DFT results

| compound | symmetry | case | theory | remark | result | observed |
|---|---|---|---|---|---|---|
| RuSi2 | Fm-3m | - | PBE | - | volume 15.3 Å³/atom | - |
| SrTiO3 | R3m, No. 160 | - | TPSS | doubtful: it includes the strain energy of another functional's geometry | energy relative to the Pm-3m structure 2.47 meV/atom | - |
| InGa2P3 | I-4m2, No. 119 | -3.6% [100] uniaxial strain | MACE-MPA-0 (machine-learned potential) | - | energy relative to the unstrained cell 10.04 meV/atom; uniaxial stress, positive in tension -3.932 GPa | - |
| TaNbW2C4 | P2/m, No. 10 | - | r²SCAN | - | volume 10.8 Å³/atom | - |
| cubic perovskite PbSnO3 | - | - | GW (G0W0 from PBE) | - | theoretical smallest direct gap 3.142 eV | PbSnO3 (Fd-3m): band gap 2.8 eV (powder, UV-vis diffuse reflectance) |
| AlBN2 | Amm2, No. 38 | pressurized to 1 GPa | rev-vdW-DF2 | - | volume 9.6 Å³/atom | - |
| Li | Fm-3m | - | PBEsol | - | density of states within about 0.2 eV of the Fermi level 0.498 states/eV per atom; mean Fermi velocity 7.954 10⁵ m/s; shear modulus (Hill average) 5.61 GPa; Young's modulus (Hill average) 14.82 GPa; elastic constant C11 16.25 GPa; elastic constant C12 12.57 GPa | Li (Im-3m): shear modulus 4.22 GPa; Li (β (bcc, A2), Im-3m): Young's modulus 11.4 GPa |
| Hf2ZrTaO8 | Pmm2, No. 25 | - | PBE | - | lattice constant a 3.593 Å; lattice constant b 3.596 Å; lattice constant c 10.38 Å; density 9.376 g/cm³; mean distance to the nearest neighbour 2.065 Å; shortest distance from Ta to its first shell of neighbours 2.044 Å | - |
| Ba2SrSn3O9 | Cmmm, No. 65 | - | rigid-ion Morse (force field) | - | shear modulus (Hill average) 91.73 GPa; Young's modulus (Hill average) 229.7 GPa; Poisson's ratio (Hill average) 0.252; longitudinal speed of sound in a polycrystal 6.333 km/s; transverse speed of sound in a polycrystal 3.648 km/s; elastic Debye temperature 502.2 K | - |
| Sc3C2Br | P-3m1, No. 164 | - | r²SCAN | - | formation energy -1.14 eV/atom | - |
| K4CaNi3F12 | Cmmm, No. 65 | - | PBE+U | - | lattice constant a 8.319 Å; lattice constant b 16.60 Å; lattice constant c 4.207 Å | - |
| La5NiPb3 | P63/mcm, No. 193 | - | PBE | - | lattice constant a 9.661 Å; lattice constant c 7.173 Å | - |
| CdHfSi2O7 | C2 | - | revPBE | - | theoretical smallest direct gap 3.697 eV | - |
| MgSnO2 | Imma, No. 74 | - | LDA | doubtful: it includes the strain energy of another functional's geometry | formation energy -2.04 eV/atom | - |
| monoclinic InSe | - | +2.25% (010) biaxial strain, out-of-plane dimension fixed | PBE+D3(BJ) | - | theoretical band gap 0.48 eV | unstrained InSe (phase not stated): band gap 1.23 eV (single crystal, 298 K, indirect) |
| Y6ZnGaC2 | Fm-3m, No. 225 | - | PET-MAD-S 1.6 (machine-learned potential) | without LO-TO splitting | highest zone-center phonon 519 cm-1 | - |
| HgCdTe2 | F-43m, No. 216 | - | PBEsol0 | doubtful: it includes the strain energy of another functional's geometry | energy relative to the P-4m2 order -0.720 meV/atom | - |
| MgCdZn2S4 | P3m1 | -3% uniaxial strain along [0001] | PBEsol | - | electron effective mass 0.16 m_e | - |
| RuMo3Si8 | Cmmm | - | PBE+rVV10L | doubtful: it includes the strain energy of another functional's geometry | formation energy -0.19 eV/atom | - |
| W3ReS8 | P-6m2 | - | GFN1-xTB (tight binding) | doubtful: it relaxed to a cell whose proportions differ from the given one's by over 8% | volume 17.2 Å³/atom | - |
| AlGa5Se6 | - | two-dimensional crystal | HSE06@PBE | - | theoretical smallest direct gap 2.803 eV | - |
| Mg6SeSTe4 | C222, No. 21 | - | r²SCAN | doubtful | hole mass (harmonic mean over directions) 0.510 m_e | - |
| MnSb2F12 | P-1, No. 2 | - | LDA | - | volume 12.7 Å³/atom | volume 14.37 Å³/atom (diffraction) |
| AsSbSTe2 | R3m | - | PBE+D3(BJ) | - | density 6.072 g/cm³; mean distance to the nearest neighbour 2.831 Å; lattice constant a 4.017 Å; lattice constant c 28.42 Å; mean distance from the As site to its 6 nearest neighbours 2.789 Å | - |
| NdFeS3 | Pm-3m, No. 221 | - | PBEsol | - | density 5.436 g/cm³; mean distance to the nearest neighbour 2.431 Å; lattice constant a 4.490 Å; mean distance from the Nd site to its 12 nearest neighbours 3.175 Å | - |
| GaAlP2 | P3m1, No. 156 | - | r²SCAN | without LO-TO splitting | highest zone-center phonon 441 cm-1 | - |
| Cs2Se3 | Cmc21 | on the lattice of Cs2Te3 | LDA | - | hole mass (harmonic mean over directions) 2.800 m_e | - |
| rutile HfO2 | P42/mnm, No. 136 | - | TPSS | doubtful: it includes the strain energy of another functional's geometry | energy relative to the Pca21 structure 31.76 meV/atom | - |
| Cu3In2AlO6 | C2/m, No. 12 | - | SevenNet-0 (machine-learned potential) | - | shear modulus (Hill average) 36.55 GPa; Young's modulus (Hill average) 100.6 GPa; Poisson's ratio (Hill average) 0.376; longitudinal speed of sound in a polycrystal 5.630 km/s; transverse speed of sound in a polycrystal 2.507 km/s; elastic Debye temperature 358.9 K | - |
| CaCoNiAs2 | I-4m2, No. 119 | +1% (110) biaxial strain | PBEsol | - | density of states within about 0.2 eV of the Fermi level 0.773 states/eV per atom; spin polarisation near the Fermi level -30.52 %; largest spin moment on one atom 0.632 μB; energy relative to the unstrained cell 0.836 meV/atom; mean in-plane stress, positive in tension 0.946 GPa | - |
| LuNbSi2 | Pmc21 | - | PBE | - | density 7.771 g/cm³; mean distance to the nearest neighbour 2.574 Å; lattice constant a 3.778 Å; lattice constant b 5.291 Å; lattice constant c 6.928 Å; mean distance from the Lu site to its 7 nearest neighbours 2.778 Å | - |
| GaAl11 | Amm2, No. 38 | - | PBEsol | - | formation energy 0.01 eV/atom | - |